Computed values

Calculations on AgCuC6I2 in R3m with r2SCAN+rVV10 yield an average volume per atom of 17.5 Å^3/atom.
With r2SCAN, we obtain for Th2Ni3S2 in R-3m an average volume per atom of 20.6 Å^3/atom.
Calculations on Fe2RhP in I-4 with r2SCAN yield an average volume per atom of 12.4 Å^3/atom.
With r2SCAN+U, we obtain for Cr3Ag4K2O12 in P1 an average volume per atom of 15.8 Å^3/atom.
Calculations on SnScS2Cl in Pnma (no spin) with PBE yield an average volume per atom of 27.9 Å^3/atom.
Calculations on cesium iodide (CsI) in P63/mmc (no spin) with PBE yield an average volume per atom of 74.8 Å^3/atom. Experiment gives CsI (Pm-3m) a volume of 47.62 Å³/atom (diffraction).
With r2SCAN, we obtain for lithium metaphosphate (LiPO3) in Pbcn an average volume per atom of 10.4 Å^3/atom. In experiments on LiPO3 (P21/c), the volume is 11.91 Å³/atom (diffraction).
With r2SCAN, we obtain for UCaF5 in P4/mmm an average volume per atom of 12.6 Å^3/atom.
Calculations on Bi4Cd3Ba2 in Cmce with r2SCAN+rVV10 yield an average volume per atom of 31.5 Å^3/atom.
Calculations on GdKTe2 in R-3m with r2SCAN yield an average volume per atom of 36.3 Å^3/atom. As measured, GdKTe2 (R-3m) has a volume of 35.66 Å³/atom (diffraction).
With r2SCAN+rVV10, we obtain for In2SbPo2 in P-3m1 an average volume per atom of 37.4 Å^3/atom.
Calculations on Ir5LaB4 in P2/m with PBE yield an average volume per atom of 12.9 Å^3/atom.
With r2SCAN, we obtain for Zn2B2O5 in P-1 an average volume per atom of 9.6 Å^3/atom.
With PBE, we obtain for skutterudite Pt4ThGe12 an average volume per atom of 19.4 Å^3/atom.
Calculations on C2NS2Cl3 in P21 with r2SCAN+D4 yield an average volume per atom of 21.5 Å^3/atom. Experimentally, C2NS2Cl3 (P212121) has a volume of 20.87 Å³/atom (193 K, diffraction).
Calculations on Hg7O6Cl2 in P-1 with r2SCAN+D4 yield an average volume per atom of 18.9 Å^3/atom.